First-principles data

With DFT (LDA), we obtain for wurtzite aluminium phosphide a volume per atom of 20.1 Å3/atom. With RPBE, we obtain for PtSi<sub>2</sub>Ti (space group Pmn2<sub>1</sub>, #31) a density of states within about 0.2 eV of the Fermi energy of 0.428 states/eV per atom. Calculations on the (11-20) facet of AsGaInN (space group P3m1, #156) (7.6 Å film) with DFT (LDA) yield a CBM depth below vacuum of 4.88 eV. With PBE+D3(BJ), we obtain for a 2D sheet of As<sub>4</sub>S<sub>3</sub>Se<sub>3</sub> (space group Cm, #8) (2 layers) (remark: doubtful) an IP of 5.26 eV. Calculations on AsBGaSb (space group R3m, #160) with DFT-PBEsol (remark: without LO-TO splitting) yield a top zone-centre optical mode of 608 1/cm. With DFT-PBEsol, we obtain for Ti<sub>Zn</sub>[0] in B2 TiZn (32-atom cell) an average nearest-neighbor outward relaxation at the defect site of 0.011 Å and a maximum atomic displacement in the host lattice of 0.049 Å. Calculations on a 2D sheet of vanadium diselenide (VSe<sub>2</sub>) (space group P-3m1, #164) (3 layers) with vdW-DF yield an electron work function of 5.36 eV. Experiment gives VSe2 (P-3m1) a work function of 5 eV (film, 1 layer, 300 K, synchrotron photoemission). With WC, we obtain for V<sub>Al</sub>[0] (next to 3 As and 1 P) in Al<sub>3</sub>As<sub>2</sub>P (space group P3m1, #156) (24-atom cell, from the pure elements) (remark: doubtful) a defect formation energy of 3.93 eV.